DFT results

galena (lead sulphide), (110) face, 12.5 Å film by r2SCAN+rVV10 (remark: doubtful: it includes the strain energy of another functional's geometry) → E_surf 0.48 J/m^2
In2AlGa3Sb2As4 [C2] by DFT (r2SCAN) → average distance between Al and its 4 nearest neighbours 2.567 Å, average distance between Ga and its 4 nearest neighbours 2.525 Å
layered hexagonal AlN [P63/mmc], Ge substituting for Al, 1 in 16 by PET-OMat-S+D3(BJ) (machine-learned potential) → ΔE_sub 4.33 eV
CoC2N2S2 [C2/m] by DFT-PBE → net magnetization 0.14 Bohr magnetons per atom
orthorhombic In2AlAs3(100) surface [Imm2], 6.3 Å film by DFT (LDA) → ionization potential 5.15 eV
trigonal In2GaP3 [P3m1], neutral Ga vacancy, 24-atom cell by DFT-PBE → calculated widest band gap in the vicinity of the Fermi level 0.752 eV, calculated energy of the lowest unoccupied state relative to the highest occupied state 0.000 eV
tetragonal Cd2MgSe3(100) surface [I-4m2], 4.3 Å film by DFT-PBEsol → average nearest-neighbor distance ⟨dNN⟩ 2.538 Å, z_max − z_min of the slab's atomic positions 2.630 Å, shortest nearest-neighbor distance 2.505 Å
strontianite (strontium carbonate) [Pnma] by DFT-PBEsol → volume per atom 12.8 Å³/atom; vs experimental value: volume = 12.95 Å³/atom (diffraction)
rhombohedral NbSiC2 [R3m] by PET-MAD-S 1.6 (machine-learned potential) → compression modulus 196 GPa
triclinic SnGeSi2O8 [P1] by DFT-PBE → ΔEf -2.12 eV per atom
CdZnS2 [R3m], (11-20) surface, 4.0 Å film by WC → ionization potential 6.22 eV
orthorhombic TaMoS4 [Pmmn] by r2SCAN+rVV10 → ΔEf -1.15 eV per atom